ordered InP0.8As0.2(11-20) surface [#166] (3.9 Å film) was studied in DFT-r2SCAN, where its electronic density of states near the Fermi level (within about 0.2 eV) equals 0.186 states/eV per atom. RuB [#109] was studied in DFT-HSE06, where its electronic density of states near the Fermi level (within about 0.2 eV) equals 0.393 states/eV per atom and its Fermi velocity averaged over the Fermi surface equals 4.733 10⁵ m/s. ordered Mg0.5Hg0.5S(010) surface [#26] (7.0 Å film) was studied in DFT-HSE06, where its ionization potential (IP) equals 6.83 eV. Within DFT-HSE06, CoPdP [P4/nmm] is found to have an electronic density of states near the Fermi level (within about 0.2 eV) of 0.171 states/eV per atom. A Ga-on-Ge substitution (Ga_Ge) (9-fold site) in Y5Ge6 [#65] (16.7% Ga) was studied in DFT-HSE06, where its electronic density of states near the Fermi level (within about 0.4 eV) equals 0.402 states/eV per atom. ThCr2Si2-type RbCo2Se2(100) surface (7.6 Å film) was studied in r2SCAN+rVV10, where its electronic density of states near the Fermi level (within about 0.2 eV) equals 0.320 states/eV per atom, its DOS spin polarization near EF equals -47.64 % and its highest spin moment of any atom equals 2.147 μB. Within DFT-PBEsol, a Zn-on-Sn substitution (Zn_Sn) in Y10In3Sn3 [#189] (1 in 6) is found to have an electronic density of states near the Fermi level (within about 0.4 eV) of 0.981 states/eV per atom. HfZrMoIr [#216] was studied in PBEsol+DMFT, where its largest paramagnetic-state d-shell local moment at long times equals 0.203 μB and its largest equal-time local magnetic moment of any d shell equals 1.690 μB. Within DFT-PBEsol, a neutral Al-on-Ti antisite in Ti6Ir7Al16 [Fm-3m] (29-atom cell) is found to have an electronic density of states near the Fermi level (within about 0.4 eV) of 0.491 states/eV per atom. Within DFT-r2SCAN, a Ta-on-Ti substitution (Ta_Ti) in Sn2TiO4 [#135] (1 in 4) is found to have a computed widest band gap in the vicinity of the Fermi level of 0.959 eV and a computed E_LUMO − E_HOMO of 0.000 eV. Experimentally, Sn2TiO4 (P42/mbc) has an optical gap of 1.5 eV (roughly, the onset of the photovoltage, at an unstated temperature, by surface photovoltage spectroscopy, on a powder). Within rev-vdW-DF2, In4Sb2Te9 [#12] is found to have a formation enthalpy of -0.20 eV atom⁻¹. Within DFT-r2SCAN, a Nb-on-Ta substitution (Nb_Ta) (site 3 of 5) in Ta5Ti3C8 [#160] (20% Nb) is found to have an electronic density of states near the Fermi level (within about 0.4 eV) of 0.282 states/eV per atom. A neutral Ga-on-P antisite in Ga3AlPAs3 [P3m1] (32-atom cell, from the pure elements) was studied in DFT-PBEsol (remark: doubtful), where its E_f equals 1.99 eV. Pt2PdSn6(10-10) surface [#164] (15.7 Å film) was studied in DFT-HSE06, where its computed energy gap equals 0.00 eV. A Cu-on-Mg substitution (Cu_Mg) in antiperovskite MgCo3C (7.14% Cu) was studied in DFT-r2SCAN (remark: doubtful: the cells may be in different spin or electronic states, so their differences needn't come from the stated change), where its electronic density of states near the Fermi level (within about 0.4 eV) equals 0.755 states/eV per atom, its DOS spin polarization near EF equals -27.29 %, its cell spin magnetic moment equals 45.32 μB and its highest spin moment of any atom equals 1.396 μB. Ru2RhAl3 [P-3m1] was studied in mBEEF (remark: doubtful: it includes the strain energy of another functional's geometry), where its formation enthalpy equals -1.02 eV atom⁻¹. ordered Mg0.25Zn0.75S0.25Te0.75 [#6] was studied in SOGGA, where its bulk modulus equals 51 GPa. Within DFT-HSE06, MoPd2 [R-3m] is found to have an electronic density of states near the Fermi level (within about 0.2 eV) of 0.809 states/eV per atom and a Fermi velocity averaged over the Fermi surface of 5.332 10⁵ m/s. Within DFT-r2SCAN, ordered Cd0.6Zn0.4Te(100) surface [#119] (6.7 Å film) is found to have an ionization potential (IP) of 5.40 eV. Mg3WRh4(100) surface [#139] (6.5 Å film) was studied in DFT-PBEsol, where its electronic density of states near the Fermi level (within about 0.2 eV) equals 0.593 states/eV per atom. Within HSE12s+SOC, TiTaAlN(11-20) surface [#187] (6.0 Å film) (remark: doubtful: it includes the strain energy of another functional's geometry) is found to have a surface energy σ of 2.38 J/m^2. Within DFT-HSE06, SrAu4Zn6 [#187] is found to have an electronic density of states near the Fermi level (within about 0.4 eV) of 0.327 states/eV per atom. Within rVV10, a neutral Ge-site vacancy (V_Ge) (site 3 of 4) in Ge4Bi3InTe10 [#6] (36-atom cell) (remark: doubtful: the average over energy may be far from the value at the Fermi level itself, and can even change the other way) is found to have an electronic density of states near the Fermi level (within about 0.4 eV) of 0.370 states/eV per atom. Sc3Pd2Al3Si(10-10) surface [#189] (12.2 Å film) was studied in DFT-HSE06, where its computed energy gap equals 0.00 eV. Within HSE12, a (110) film of Ca2PdAu (about 10 Å thick, with Sc for the outermost Ca) is found to have an electronic density of states near the Fermi level (within about 0.2 eV) of 0.541 states/eV per atom. Neutral antisite Cu on the Ge sublattice (Cu_Ge) (site 2 of 3) in Ca2Cu3ZnGe4 [#115] (30-atom cell, from the pure elements) was studied in BEEF-vdW (remark: doubtful: it includes the strain energy of another functional's geometry), where its E_f equals 0.12 eV. A neutral Zn-on-Zr antisite in HfZrZn4 [F-43m] (24-atom cell, from the pure elements) was studied in DFT-PBEsol, where its E_f equals 0.63 eV. HfPt8(100) surface [#139] (8.4 Å film) was studied in DFT-r2SCAN, where its surface energy σ equals 2.25 J/m^2. Within DFT-r2SCAN, Se substituting for Te in La2NTe [Cccm] (1 in 8) is found to have an a of 5.843 angstrom, a lattice parameter b of 13.35 angstrom, a c of 5.940 angstrom, a ⟨d⟩ from the doped site to its 16 NNs of 3.774 angstrom and a volumetric strain based on volume per atom of -1.116 %. Rb2SeF4Br2 [#139] was studied in DFT-HSE06, where its computed widest band gap in the vicinity of the Fermi level equals 2.945 eV and its computed E_LUMO − E_HOMO equals 2.945 eV. Ca3FeN3 [#63] was studied in MS1, where its highest spin moment of any atom equals 2.168 μB. Within r2SCAN+rVV10, a neutral Pd-site vacancy (V_Pd) in Ti4Co3Pd [#166] (32-atom cell) (remark: doubtful) is found to have a cell spin magnetic moment of 8.167 μB.